{"formula": "TaSe2", "sg": "R-3m, #166", "case": "two-dimensional crystal, 4 layers", "xc": "r2SCAN+D3(BJ)", "WF [eV]": 4.78, "expt.": "TaSe2 (P63/mmc): work function 5.5 eV (film, 4 layers, in-situ ultraviolet photoemission)"}
{"formula": "Ti6BP2", "sg": "P-62m, #189", "xc": "PET-OMat-S (machine-learned potential)", "softest optical mode frequency at q = 0 (negative if unstable) [1/cm]": 201.3}
{"formula": "IrRh6Co7", "sg": "P3m1", "case": "Ru substituting for Co (site 4 of 7), 14.3% Ru", "xc": "mBEEF", "density of electronic states g(E) within roughly 0.4 eV on either side of the Fermi level [states/eV per atom]": 1.087, "spin polarization near E_F [%]": -7.85, "net magnetic moment of the simulation cell (spin only) [Bohr magnetons]": 13.24, "maximum site-projected spin moment [Bohr magnetons]": 2.138}
{"formula": "Mg2Zn3S5", "sg": "I-4m2", "xc": "r2SCAN+D3(BJ)", "E_form [eV/atom]": -1.29}
{"formula": "Zr3GeO8", "sg": "I-42m, #121", "case": "Se dopant on a Ge site, 1 in 4", "xc": "B3PW91", "calculated largest spacing between adjacent energy levels near the Fermi level [eV]": 4.860, "calculated ε(lowest unoccupied) − ε(highest occupied) [eV]": 4.860}
{"formula": "LaHf2Zn9", "sg": "R-3m, #166", "xc": "DFT (r2SCAN)", "a-axis lattice constant [Å]": 5.277, "c lattice constant [Å]": 25.15}
{"formula": "Pd2AgZn", "sg": "P4/mmm, #123", "case": "neutral Ag antisite on the Pd site, 32-atom cell, from the pure elements", "xc": "DFT (r2SCAN)", "ΔE_f [eV]": 0.58}
{"formula": "Cd4Hg2Se5Te", "sg": "Cm, #8", "xc": "PET-MAD-S 1.6 (machine-learned potential)", "Debye characteristic temperature from elastic data [K]": 155.3}
{"formula": "Rh2AsBi", "sg": "P2_1/c, #14", "xc": "BEEF-vdW", "density of electronic states g(E) within roughly 0.4 eV on either side of the Fermi level [states/eV per atom]": 0.553}
{"formula": "In6GaPAs6", "sg": "Imm2, #44", "case": "Sn dopant on an In site (site 4 of 6), 1 in 12", "xc": "MACE-MPA-0 (machine-learned potential)", "ΔE_sub [eV]": 0.82}
{"formula": "LaYTaNbO8", "sg": "C2, #5", "xc": "SevenNet-0 (machine-learned potential)", "E_form [eV/atom]": -3.20}
{"formula": "Mg2Pd4Sn3", "sg": "C2/m", "xc": "SevenNet-l3i5 (machine-learned potential)", "arithmetic mean of the Voigt and Reuss shear moduli [GPa]": 17.42, "Hill-averaged Young's modulus [GPa]": 49.40, "Voigt-Reuss-Hill Poisson ratio ν_VRH": 0.418, "longitudinal wave velocity of the polycrystalline aggregate [km s⁻¹]": 3.898, "S-wave velocity of the polycrystalline material [km s⁻¹]": 1.466, "Debye characteristic temperature from elastic data [K]": 185.9}
{"formula": "AlBiTaNbO8", "sg": "P2, #3", "xc": "MACE-MPA-0+D3(BJ) (machine-learned potential)", "maximum zone-centre vibrational frequency of the computational cell [1/cm]": 782.6}
{"formula": "InBi", "sg": "P4/nmm, #129", "case": "(100) facet, 9.8 Å film", "xc": "r2SCAN+D3(BJ)", "remark": "doubtful", "density of electronic states g(E) within roughly 0.2 eV on either side of the Fermi level [states/eV per atom]": 0.330}
{"formula": "brownmillerite Ca2Al2O5", "case": "Cu dopant on a Ca site, 1 in 8", "xc": "r2SCAN+D3(BJ)", "ΔE_sub [eV]": 6.46}
{"formula": "ordered GaP0.5Sb0.5", "sg": "C2/m, #12", "case": "(010) facet, 5.5 Å film", "xc": "DFT (r2SCAN)", "remark": "doubtful", "density of electronic states g(E) within roughly 0.2 eV on either side of the Fermi level [states/eV per atom]": 0.527}
{"formula": "Nb2CSe2", "sg": "R-3m, #166", "case": "two-dimensional crystal, 2 layers", "xc": "MGGAC", "remark": "doubtful: the differences between the cells may be largely numerical noise or rounding", "WF [eV]": 5.50}
{"formula": "α-NbO2", "case": "neutral missing Nb atom (site 2 of 2), 48-atom cell, Nb-rich", "xc": "rVV10", "remark": "doubtful: it includes the strain energy of another functional's geometry", "ΔE_f [eV]": 2.94}
{"formula": "VCrFe2", "sg": "F-43m, #216", "case": "(110) facet, 4.0 Å film", "xc": "r2SCAN+SOC", "remark": "doubtful", "density of electronic states g(E) within roughly 0.2 eV on either side of the Fermi level [states/eV per atom]": 0.887, "maximum site-projected spin moment [Bohr magnetons]": 2.419, "maximum absolute local orbital moment [Bohr magnetons]": 0.040}
{"formula": "Hf3SiO8", "sg": "P-43m, #215", "case": "neutral missing O atom (4-fold site), 48-atom cell", "xc": "hybrid DFT (HSE06)", "average outward relaxation of the first-neighbor shell around the defect [Å]": -0.182, "largest host-atom relaxation distance [Å]": 0.182}
{"formula": "AuIn2", "sg": "P31m", "case": "Pd substituting for Au (site 1 of 2), 1 in 9", "xc": "TM", "remark": "doubtful: it includes the strain energy of another functional's geometry", "ΔE_sub [eV]": -0.74}
{"formula": "Rb3MnH5", "sg": "I4/mcm, #140", "case": "neutral missing H atom (1-fold site), 36-atom cell", "xc": "DFT (LDA)", "remark": "not the ground state", "net magnetic moment of the simulation cell (spin only) [Bohr magnetons]": 19, "maximum site-projected spin moment [Bohr magnetons]": 4.627}
{"formula": "IrCu3", "sg": "P63/mmc", "case": "(10-10) surface, 13.4 Å film", "xc": "optB86b-vdW", "WF [eV]": 5.30}
{"formula": "Ba2MgAu", "sg": "R3m", "xc": "PET-OMat-S (machine-learned potential)", "remark": "without LO-TO splitting", "highest optical phonon frequency at Γ [1/cm]": 226}